Computed values

## VAu2 in Cmcm, orthorhombic
PBE+D3 results
volume per atom: 16.0 A^3/atom
lab value: volume = 15.93 Å³/atom (diffraction)

## RbPb2Cl5 in P21/c
r2SCANh results
volume per atom: 28.6 A^3/atom

## BiCu3S3 in P212121
optB88-vdW results
volume per atom: 19.4 A^3/atom
lab value: volume = 19.26 Å³/atom (diffraction)

## 1T-PtS2 in P-3m1, trigonal
DFT (PBE) results
remark: it relaxed far from the starting structure
volume per atom: 24.0 A^3/atom
lab value: volume = 18.26 Å³/atom (diffraction)

## scheelite-type EuWO4
HSE06+D3 results
remark: D3 may have made this false
volume per atom: 14.2 A^3/atom

## cubic Laves phase LaRu2
BEEF-vdW results
volume per atom: 19.4 A^3/atom
lab value: volume = 19.10 Å³/atom (diffraction)

## HfMo2 in Fd-3m, cubic
HSE06 hybrid DFT results
volume per atom: 17.6 A^3/atom
lab value: volume = 17.97 Å³/atom (diffraction)

## hexagonal Na3Sb in P63/mmc
BLYP results
volume per atom: 30.6 A^3/atom
lab value: volume = 29.48 Å³/atom (diffraction)

## cubic BSb
MS2 results
volume per atom: 18.0 A^3/atom

## TlInP2Se6 in P-1, triclinic
MS2 results
volume per atom: 28.2 A^3/atom
lab value: volume = 26.06 Å³/atom (175 K, diffraction)

## alpha-Zn3P2
HSE06 hybrid DFT results
volume per atom: 18.7 A^3/atom
lab value: volume = 18.59 Å³/atom (diffraction)

## Ti2CS in P63/mmc
r2SCAN+D3 results
volume per atom: 12.3 A^3/atom
lab value: volume = 12.49 Å³/atom (diffraction)

## kesterite Cu2ZnGeSe4
PBE0 results
volume per atom: 22.1 A^3/atom
lab value: Cu2ZnGeSe4 (I-42m): volume = 21.73 Å³/atom (diffraction)

## Mo5Ge3 in P63/mcm
r2SCAN meta-GGA results
volume per atom: 15.2 A^3/atom

## BaMn2P2 in I4/mmm, tetragonal
PBE0 results
volume per atom: 22.1 A^3/atom
lab value: volume = 21.29 Å³/atom (diffraction)

## LaRhO3 in Pnma, orthorhombic
B3LYP results
volume per atom: 12.9 A^3/atom
lab value: volume = 12.43 Å³/atom (294 K, diffraction)

## Ba3Dy2P4S16 in Pbcn, orthorhombic
DFT (PBE) results
volume per atom: 25.9 A^3/atom
lab value: volume = 24.72 Å³/atom (293 K, diffraction)

## baryte (BaSO4)
rVV10 results
volume per atom: 14.6 A^3/atom
lab value: volume = 14.46 Å³/atom (diffraction)

## 2D layered perovskite Cs3Sb2I9
HSE06+D3 results
volume per atom: 43.4 A^3/atom
lab value: volume = 45.73 Å³/atom (diffraction)

## diaspore (AlO(OH)) in Pnma
revPBE results
volume per atom: 7.8 A^3/atom
lab value: volume = 7.38 Å³/atom (diffraction)

## monazite NdPO4
r2SCAN+D4 results
volume per atom: 12.2 A^3/atom
lab value: volume = 12.14 Å³/atom (diffraction)

## tetragonal CeC2 in I4/mmm, tetragonal
vdW-DF-cx results
volume per atom: 14.5 A^3/atom
lab value: volume = 16.21 Å³/atom (diffraction)

## antifluorite Na2Se
r2SCAN+rVV10 results
volume per atom: 25.6 A^3/atom
lab value: volume = 26.31 Å³/atom (diffraction)

## Ba(N3)2 in P21/m, monoclinic
r2SCAN+rVV10 results
volume per atom: 15.9 A^3/atom

## Ti2Ag in I4/mmm, tetragonal
BLYP results
volume per atom: 18.1 A^3/atom

## zero-dimensional perovskite Cs4PbBr6
HSE06+D3 results
volume per atom: 41.0 A^3/atom
lab value: volume = 42.74 Å³/atom (293 K, diffraction)

## CaAlSiN3 in Cc, monoclinic
vdW-DF2 results
volume per atom: 12.2 A^3/atom

## OsSb2 in Pnnm, orthorhombic
vdW-DF-cx results
volume per atom: 21.4 A^3/atom
lab value: volume = 20.95 Å³/atom (diffraction)

## Li2WO3(TeO3) in P21/c, monoclinic
DFT (PBEsol) results
volume per atom: 12.0 A^3/atom
lab value: volume = 12.21 Å³/atom (293 K, diffraction)

## zircon LuVO4
B3LYP results
volume per atom: 13.1 A^3/atom
lab value: volume = 12.80 Å³/atom (298 K, diffraction)

## orthorhombic InVO4
DFT (PBE) results
volume per atom: 14.2 A^3/atom
lab value: volume = 13.53 Å³/atom (diffraction)

## diamond (C)
BEEF-vdW results
volume per atom: 5.7 A^3/atom
lab value: volume = 5.67 Å³/atom (293 K, diffraction)